Relaxed structures from a DFT study of Y on Bi's site in SrBi2Ta2O9 (Cmc21)

They can include metastable forms and reference structures, such as a clean host or a free molecule. Learned potentials proposed many of the starting structures, and made any amorphous part.

A periodic cell (Bi15O72Sr8Ta16Y), relaxed in DD-RSH-CAM with forces of up to 0.12 eV/Å left:
112
Lattice="0 0 -11.1166 0 11.1055 -5.5583 12.5713 -2.7764 0" pbc="T T T"
O 1.675 8.341 -15.453
O 10.526 8.35 -15.51
O 6.225 8.5 -15.104
O 8.683 4.53 -14.162
O 3.894 7.301 -14.169
O 0.01 6.691 -14.09
Ta 10.513 4.171 -14.023
Ta 2.067 6.935 -14.02
Sr 0.004 9.725 -14.019
Bi 5.019 3.985 -13.409
Bi 7.528 6.756 -13.392
Bi 5.037 9.556 -13.406
O 10.506 2.725 -12.732
O 2.11 5.48 -12.729
O 10.894 5.513 -12.672
O 1.687 8.281 -12.67
O 10.517 8.28 -12.734
O 6.212 2.636 -12.343
O 6.324 5.395 -12.33
O 6.232 8.17 -12.338
O 8.665 1.03 -11.35
O 3.858 3.577 -11.354
O 8.683 6.588 -11.369
O 3.897 9.343 -11.364
O 0.003 4.401 -11.337
Ta 2.067 9.707 -11.253
O 0.009 9.953 -11.347
Sr 12.551 -1.419 -11.246
Ta 10.501 1.374 -11.246
Ta 2.052 4.122 -11.245
Sr 0.005 6.92 -11.246
Ta 10.515 6.933 -11.248
Y 5.118 1.634 -10.664
Bi 7.51 -1.168 -10.586
Bi 7.57 4.393 -10.59
Bi 5.03 7.176 -10.634
O 2.035 0.027 -9.978
O 2.103 5.567 -9.956
O 10.894 0.02 -9.898
O 1.614 2.798 -9.894
O 10.509 2.809 -9.949
O 10.912 5.576 -9.903
O 1.682 8.349 -9.902
O 10.511 8.36 -9.946
O 6.353 5.773 -9.555
O 6.22 8.535 -9.558
O 6.309 0.151 -9.496
O 6.323 3.012 -9.489
O 3.877 1.737 -8.766
O 8.678 -1.048 -8.608
O 8.706 4.583 -8.596
O 0.012 6.693 -8.574
O 3.894 7.334 -8.582
Ta 10.512 -1.386 -8.472
O 0.003 1.139 -8.547
Ta 2.071 1.396 -8.49
Sr 12.57 1.392 -8.456
Ta 10.527 4.176 -8.468
Ta 2.069 6.943 -8.476
Sr 0.005 9.729 -8.472
Bi 7.511 1.205 -7.851
Bi 5.085 3.986 -7.889
Bi 7.545 6.78 -7.849
Bi 5.001 9.532 -7.825
O 2.093 -0.056 -7.194
O 10.519 2.734 -7.174
O 2.063 5.502 -7.176
O 10.508 8.274 -7.173
O 10.883 -0.042 -7.117
O 1.715 2.729 -7.122
O 10.919 5.51 -7.113
O 1.675 8.281 -7.119
O 6.201 2.585 -6.768
O 6.358 5.38 -6.803
O 6.232 8.188 -6.776
O 6.328 -0.165 -6.749
O 8.675 1.03 -5.807
O 3.901 3.793 -5.783
O -0.001 4.369 -5.785
O 8.685 6.544 -5.811
O 3.887 9.354 -5.811
O 0 9.937 -5.787
Sr 0.001 1.378 -5.691
Ta 10.505 1.373 -5.69
Ta 2.078 4.145 -5.693
Sr 0.008 6.902 -5.682
Ta 10.514 6.917 -5.69
Ta 2.042 9.689 -5.691
Bi 5.013 1.606 -5.056
Bi 7.546 4.377 -5.06
Bi 5.021 7.143 -5.058
Bi 7.533 -1.165 -5.045
O 2.062 0.035 -4.397
O 10.531 2.806 -4.389
O 2.048 5.579 -4.392
O 10.878 0.015 -4.336
O 1.675 2.793 -4.341
O 10.909 5.566 -4.338
O 6.332 0.198 -3.971
O 6.211 2.973 -3.981
O 6.336 5.735 -4.006
O 12.562 -1.631 -2.999
O 8.663 -1.031 -3.004
O 3.881 1.776 -3.001
Ta 10.496 -1.38 -2.904
Ta 2.048 1.398 -2.911
Sr 12.563 1.391 -2.913
Bi 7.496 1.217 -2.258
O 2.066 -0.055 -1.626
O 10.887 -0.037 -1.552
O 1.636 2.73 -1.56
O 6.2 -0.053 -1.133

A periodic cell (Bi15O72Sr8Ta16Y, charge +1, net moment 1 μB), relaxed in DD-RSH-CAM with forces of up to 0.11 eV/Å left:
112
Lattice="0 0 -11.1166 0 11.1055 -5.5583 12.5713 -2.7764 0" pbc="T T T"
O 1.673 8.337 -15.458
O 10.525 8.346 -15.51
O 6.215 8.47 -15.088
O 8.689 4.535 -14.17
O 3.895 7.292 -14.162
O 0.02 6.705 -14.106
Ta 10.521 4.189 -14.032
Ta 2.06 6.938 -14.016
Sr 0.006 9.739 -14.018
Bi 5.078 3.993 -13.445
Bi 7.559 6.755 -13.378
Bi 5.035 9.559 -13.362
O 10.544 2.747 -12.747
O 2.088 5.482 -12.719
O 10.896 5.528 -12.679
O 1.687 8.291 -12.673
O 10.529 8.286 -12.727
O 6.254 2.602 -12.388
O 6.344 5.392 -12.332
O 6.255 8.168 -12.32
O 8.648 1.071 -11.521
O 8.682 6.591 -11.375
O 3.898 9.353 -11.37
Ta 10.573 1.4 -11.268
O 12.544 1.629 -11.305
O 3.879 3.566 -11.333
Ta 2.103 4.106 -11.251
Sr 0.013 6.934 -11.252
Ta 2.067 9.713 -11.251
O 0.002 9.955 -11.324
Sr 12.549 -1.421 -11.242
Ta 10.52 6.937 -11.238
Y 5.144 1.611 -10.657
Bi 7.605 4.393 -10.591
Bi 5.059 7.175 -10.643
Bi 7.49 -1.252 -10.519
O 2.004 0.014 -9.97
O 10.468 2.811 -9.963
O 2.122 5.559 -9.955
O 10.81 0.03 -9.916
O 1.609 2.799 -9.904
O 10.909 5.578 -9.905
O 1.691 8.347 -9.907
O 10.467 8.375 -9.942
O 6.354 5.759 -9.55
O 6.228 8.558 -9.573
O 6.314 0.132 -9.461
O 6.335 3.012 -9.506
O 3.871 1.712 -8.79
O 12.552 -1.606 -8.566
O 8.652 -1.108 -8.588
O 8.701 4.582 -8.599
O 0.013 6.685 -8.588
O 3.898 7.359 -8.558
Ta 10.509 -1.389 -8.466
Ta 2.069 1.397 -8.501
Sr 12.568 1.383 -8.459
Ta 10.525 4.177 -8.468
Ta 2.066 6.935 -8.483
Sr 0.009 9.731 -8.476
Bi 5.114 4 -7.946
Bi 7.518 1.189 -7.828
Bi 7.545 6.779 -7.835
Bi 4.916 9.445 -7.799
O 2.072 -0.043 -7.19
O 10.524 2.735 -7.18
O 2.078 5.499 -7.171
O 10.49 8.286 -7.172
O 10.867 -0.033 -7.13
O 1.719 2.732 -7.134
O 10.909 5.512 -7.122
O 1.661 8.278 -7.13
O 6.186 2.572 -6.805
O 6.365 5.361 -6.809
O 6.208 8.158 -6.768
O 6.346 -0.186 -6.7
O 8.675 1.032 -5.807
O 3.899 3.716 -5.754
O 0.008 4.359 -5.788
O 8.675 6.552 -5.809
O 12.563 7.158 -5.808
O 3.867 9.334 -5.821
Sr 0 1.382 -5.699
Ta 10.505 1.377 -5.689
Ta 2.069 4.139 -5.695
Sr 0.005 6.898 -5.686
Ta 10.511 6.922 -5.694
Ta 2.019 9.683 -5.692
Bi 7.569 -1.173 -5.05
Bi 4.961 1.722 -5.101
Bi 7.582 4.386 -5.068
Bi 5.005 7.097 -5.026
O 2.054 0.037 -4.39
O 10.538 2.811 -4.397
O 2.063 5.569 -4.389
O 10.877 0.017 -4.347
O 1.658 2.788 -4.346
O 10.916 5.572 -4.349
O 6.201 3.021 -4.025
O 6.344 5.722 -3.999
O 6.404 0.269 -3.944
O 12.543 -1.629 -2.994
O 3.868 1.803 -3.012
Ta 10.514 -1.368 -2.898
O 8.661 -0.923 -2.94
Ta 2.052 1.403 -2.91
Sr 0.003 4.181 -2.932
Bi 7.453 1.049 -2.188
O 2.068 -0.044 -1.62
O 10.916 -0.024 -1.559
O 1.623 2.744 -1.557
O 6.137 -0.087 -1.068

A periodic cell (Bi15O72Sr8Ta16Y, charge +4, net moment 2 μB), relaxed in DD-RSH-CAM with forces of up to 0.19 eV/Å left:
112
Lattice="0 0 -11.1166 0 11.1055 -5.5583 12.5713 -2.7764 0" pbc="T T T"
O 10.533 8.365 -15.504
O 1.866 8.337 -15.428
O 6.327 8.297 -15.045
O 12.548 4.035 -14.15
O 8.647 4.467 -14.176
Ta 10.502 4.182 -14.015
Ta 2.009 6.934 -13.996
Sr 12.563 6.946 -14.023
O 3.914 6.719 -13.896
Bi 4.735 4.71 -13.58
Bi 7.502 6.905 -13.603
Bi 5.079 9.582 -13.303
O 1.738 2.75 -12.666
O 10.527 2.731 -12.73
O 1.766 5.514 -12.73
O 10.816 5.524 -12.666
O 1.757 8.309 -12.675
O 10.552 8.293 -12.728
O 6.297 5.55 -12.454
O 6.369 8.276 -12.281
O 3.871 4.278 -11.561
O 5.9 2.594 -11.492
O 8.67 0.911 -11.388
O 12.522 1.564 -11.256
Ta 2.044 4.172 -11.263
O 8.669 6.649 -11.257
O 12.565 7.15 -11.336
O 3.954 9.482 -11.335
Sr 0.015 1.386 -11.23
Ta 10.512 1.391 -11.222
Sr 12.568 4.149 -11.239
Ta 10.602 6.988 -11.239
Ta 2.113 9.727 -11.247
Bi 7.945 4.789 -10.703
Y 4.483 0.503 -10.644
Bi 5.059 7.002 -10.604
Bi 7.606 -1.234 -10.501
O 6.067 2.694 -10.331
O 2.23 0.085 -10.051
O 10.857 0.022 -9.877
O 1.784 2.813 -9.91
O 10.467 2.831 -9.945
O 1.962 5.603 -9.938
O 10.888 5.589 -9.919
O 1.731 8.367 -9.899
O 10.515 8.389 -9.929
O 6.389 5.651 -9.615
O 6.195 -0.069 -9.5
O 6.276 8.419 -9.544
O 3.951 1.555 -8.744
O 8.706 4.654 -8.665
O 8.67 -1.102 -8.587
O 0.04 1.168 -8.604
O 12.55 3.994 -8.553
O 3.935 7.161 -8.618
Ta 10.551 -1.367 -8.476
Ta 2.119 1.407 -8.468
Sr 0.025 4.184 -8.49
Ta 2.086 6.934 -8.51
Sr 0.014 9.743 -8.485
Ta 10.561 4.195 -8.449
Bi 5.058 9.572 -7.986
Bi 7.563 6.809 -7.809
Bi 7.556 1.214 -7.745
Bi 4.967 4.091 -7.669
O 2.039 -0.056 -7.2
O 10.523 2.761 -7.171
O 2.007 5.532 -7.174
O 10.606 8.295 -7.164
O 10.883 -0.031 -7.122
O 1.796 2.753 -7.13
O 10.893 5.555 -7.1
O 1.746 8.305 -7.117
O 6.298 2.71 -6.883
O 6.234 8.247 -6.775
O 6.346 -0.163 -6.71
O 6.187 5.582 -6.738
O 8.642 1.103 -5.886
O 3.939 4.01 -5.827
O 0.001 4.329 -5.798
O 8.638 6.693 -5.829
O 3.943 9.636 -5.803
Sr 0.033 1.402 -5.693
Ta 10.512 1.376 -5.695
Sr 12.547 4.135 -5.685
Ta 2.032 4.187 -5.686
Ta 10.473 6.933 -5.675
Ta 1.997 9.648 -5.725
O 0.053 9.906 -5.66
Bi 5.14 7.094 -5.259
Bi 7.507 -1.366 -5.164
Bi 7.559 4.188 -4.921
Bi 5.049 1.521 -4.845
O 1.991 0.043 -4.404
O 10.541 2.797 -4.395
O 1.957 5.575 -4.38
O 10.814 0.029 -4.346
O 1.775 2.805 -4.348
O 10.826 5.579 -4.347
O 6.324 -0.01 -3.96
O 6.311 5.683 -4.029
O 6.29 2.872 -3.891
O 12.562 -1.542 -3.022
O 3.928 1.526 -2.991
Ta 10.558 -1.364 -2.878
O 8.653 -0.969 -2.865
Ta 2.064 1.397 -2.909
Sr 12.548 1.413 -2.906
Bi 7.712 0.883 -2.315
O 1.98 -0.033 -1.619
O 10.906 -0.015 -1.556
O 6.149 -0.035 -1.223
